{"formula": "ReZrSe4", "sg": "P-1", "case": "neutral Zr antisite on the Re site (Zr_Re), 36-atom cell, from the pure elements", "xc": "r2SCAN+D3(BJ)", "formation energy [eV]": -3.47}
{"formula": "Ir3Nb (311)", "sg": "Pm-3m", "case": "4.7 Å film", "xc": "HSE", "calculated band gap [eV]": 0.00}
{"formula": "CrTa12 (10-11)", "sg": "R-3m", "case": "13.8 Å film", "xc": "HSE12", "calculated band gap [eV]": 0.00}
{"formula": "NiAs-type AlAs", "sg": "P6_3/mmc", "case": "substitutional Zr on the Al site (Zr_Al), 1 in 18", "xc": "OFR2", "remark": "doubtful: it includes the strain energy of another functional's geometry", "substitution energy [eV]": -1.46}
{"formula": "Sc2TiZn6", "sg": "P6/mmm", "xc": "r²SCAN", "density of states within about 0.2 eV of the Fermi level [states/eV per atom]": 0.517, "spin polarisation near the Fermi level [%]": 8.18, "largest spin moment on one atom [μB]": 0.927}
{"formula": "NiCo2Ru (11-20)", "sg": "P-6m2", "case": "5.1 Å film", "xc": "r²SCAN", "work function [eV]": 4.41}
{"formula": "WTa4C5 (100)", "sg": "C2/m", "case": "18.0 Å film", "xc": "vdW-DF-cx", "work function [eV]": 4.10}
{"formula": "Co2PtTe6", "sg": "P-31m", "xc": "HSE03", "calculated band gap [eV]": 0.00}
{"formula": "InAuLa (001)", "sg": "Pnma", "case": "12.3 Å film", "xc": "HSE", "work function [eV]": 3.06}
{"formula": "Al5Cu2NiRu6", "sg": "P4mm", "case": "substitutional Fe on the Ru site (Fe_Ru) (site 3 of 6), 16.7% Fe", "xc": "r²SCAN", "remark": "doubtful: the cells may be in different spin or electronic states, so their differences needn't come from the stated change", "mean distance from the doped site to its 8 nearest neighbours [Å]": 2.550, "change in volume per atom [%]": -0.066}
{"formula": "VAgLi2S3Se", "sg": "Cm", "xc": "SCAN", "calculated band gap [eV]": 1.47}
{"formula": "SrBaSi (100)", "sg": "Pnma", "case": "4.2 Å film", "xc": "HSE", "electron affinity [eV]": 1.89}
{"formula": "wolframite-type MoMgO4 (110)", "sg": "P2/c", "case": "10.9 Å film", "xc": "TASK", "electron affinity [eV]": 4.39}
{"formula": "CaAu2AgAl2", "sg": "P-3m1", "case": "(10-10) surface, 7.7 Å film", "xc": "TM", "density of states within about 0.2 eV of the Fermi level [states/eV per atom]": 0.364}
{"formula": "B7P4AsSb2", "sg": "Cm", "case": "neutral B-site vacancy (V_B) (site 7 of 7), 42-atom cell, from the pure elements", "xc": "HSE", "remark": "doubtful: it includes the strain energy of another functional's geometry", "formation energy [eV]": 2.34}
{"formula": "TiSrF6 (11-20)", "sg": "R-3m", "case": "14.3 Å film", "xc": "HSE", "mean distance to the nearest neighbour [Å]": 1.953, "distance between the film's outermost nuclei [Å]": 13.54, "shortest distance between two atoms [Å]": 1.818}
{"formula": "MnSi2", "sg": "I4/mmm", "xc": "PBEsol+SOC", "density of states within about 0.4 eV of the Fermi level [states/eV per atom]": 0.348, "largest spin moment on one atom [μB]": 0.994, "largest orbital moment on one atom, in size [μB]": 0.002}
{"formula": "CaCuZnAl", "sg": "R3m", "xc": "HSEsol", "density of states within about 0.4 eV of the Fermi level [states/eV per atom]": 0.338}
{"formula": "ZnIrCrTi", "sg": "F-43m", "xc": "TM", "calculated band gap [eV]": 0.00}
{"formula": "SbSeO", "case": "substitutional Pb on the Sb site (Pb_Sb) in a sheet, 1 in 10", "xc": "HSE", "substitution energy [eV]": 0.23}
{"formula": "ordered KLiS0.5Se0.5", "sg": "P4mm", "case": "substitutional N on the S site (N_S), 1 in 4", "xc": "PBEsol+SOC", "net spin moment of the cell [μB]": 0.999, "largest spin moment on one atom [μB]": 0.520, "largest orbital moment on one atom, in size [μB]": 0.001}
{"formula": "LaKS2", "sg": "R-3m", "xc": "CHGNet 0.3.0 (machine-learned potential)", "volume [Å³/atom]": 29.5, "measured": "volume 28.79 Å³/atom (300 K, diffraction)"}
{"formula": "W5Mo7", "sg": "P2/m", "case": "Pb substituting for Mo (site 4 of 4), 1 in 14", "xc": "HSE", "density of states within about 0.4 eV of the Fermi level [states/eV per atom]": 0.396}
{"formula": "ordered In0.2Al0.8As0.4Sb0.6", "sg": "Cm", "xc": "r²SCAN", "electron effective mass [m_e]": 0.27}
{"formula": "double perovskite OsScCa2O6 (010)", "case": "11.2 Å film", "xc": "HSE", "remark": "not the ground state", "surface energy [J/m2]": 1.49}
{"formula": "Ga2AuSe4", "sg": "P-42m", "case": "neutral Ga antisite on the Au site (Ga_Au), 28-atom cell, from the pure elements", "xc": "r²SCAN", "formation energy [eV]": -2.16}
{"formula": "CuAsF5", "sg": "C2/c", "case": "2D sheet, 1 layer", "xc": "rVV10", "remark": "not the ground state", "ionization potential [eV]": 8.12}
{"formula": "Ru3CoGeSi3", "sg": "R3", "xc": "HSE", "density of states within about 0.4 eV of the Fermi level [states/eV per atom]": 0.292, "spin polarisation near the Fermi level [%]": 65.71, "largest spin moment on one atom [μB]": 1.478}
{"formula": "ReLi2Br6", "sg": "P-31m", "xc": "r²SCAN", "remark": "not the ground state; doubtful", "hole mass (harmonic mean over directions) [m_e]": 1.456}
{"formula": "geikielite (TiMgO3)", "sg": "R-3", "case": "substitutional Ag on the Mg site (Ag_Mg), 1 in 8", "xc": "r2SCAN+D3(BJ)", "net spin moment of the cell [μB]": 1, "largest spin moment on one atom [μB]": 0.446}
{"formula": "AlBaP2O8", "sg": "P-3m1", "xc": "SevenNet-l3i5 (machine-learned potential)", "elastic constant C44 [GPa]": 33.79, "Poisson's ratio (Hill average)": 0.279}
{"formula": "Cu2BaP4", "sg": "Fddd", "xc": "r2SCAN0", "calculated band gap [eV]": 1.53}